Computed values

In the lab, unstrained PbTe (Fm-3m) shows a volume of 29.18 Å³/atom (diffraction).
Task: estimate the hybrid DFT (HSE06) result for lead monotelluride (PbTe) (space group P6₃/mmc, No. 194) (+0.8% uniaxial strain along [11-20]).
Answer: volume 35.3 Å³/atom